Task: estimate the the study of doping limits (r2SCAN, against HSE06's band edges) result for chalcopyrite AgGaSe₂.
Answer: depth of the n-type pinning level below the bottom of the conduction band 0.26 eV, p-type doping limit relative to the valence band maximum -0.25 eV and lesser of the p-type doping limit above EV and the n-type doping limit below EC -0.25 eV

Task: estimate the HSE06 result for Sr2SnO4 (Pbam).
Answer: computed smallest valence-to-conduction band separation at the same k-point 4.27 eV and computed Eg^SOC 4.18 eV
When Sr2SnO4 (Cmce) is measured, the optical gap is 4.6 eV (roughly, at an unstated temperature, by optical absorption).

Q: What does HSE06 give for Gd₃CuO₆ (#2)?
A: The formation energy is -2.77 eV per atom.

Task: estimate the r2SCAN+rVV10 result for Sc₄ZrO (#15).
Answer: volume per atom 19.7 Å³ per atom

Q: What does RPBE give for the (100) surface of A15 Zr3Sn (Pm-3n) (remark: on (100), with the saddle 1.66 eV below the gas)?
A: The DFT-RPBE CO₂ dissociation barrier starting from the gas-phase molecule is 0.00 eV.

Q: What does RPBE give for the (110) facet of Heusler Ni₂HfGa (remark: on (110), with the saddle 0.17 eV below the gas)?
A: The DFT-RPBE NH₃ dissociation barrier starting from the gas-phase molecule is 0.00 eV.

Q: What does r2SCAN give for a neutral missing molybdenum atom in LaMoO₅ (#14) (under molybdenum-rich conditions)?
A: The E_f is 11.39 eV.

Q: What does r2SCAN give for CoIn₂₄Si₂₃O₇₂ (#149) (remark: the magnetic order is undecided)?
A: The highest magnetic moment on any atom is 0.77 Bohr magnetons and the volume magnetization μ0M is 0.01 T.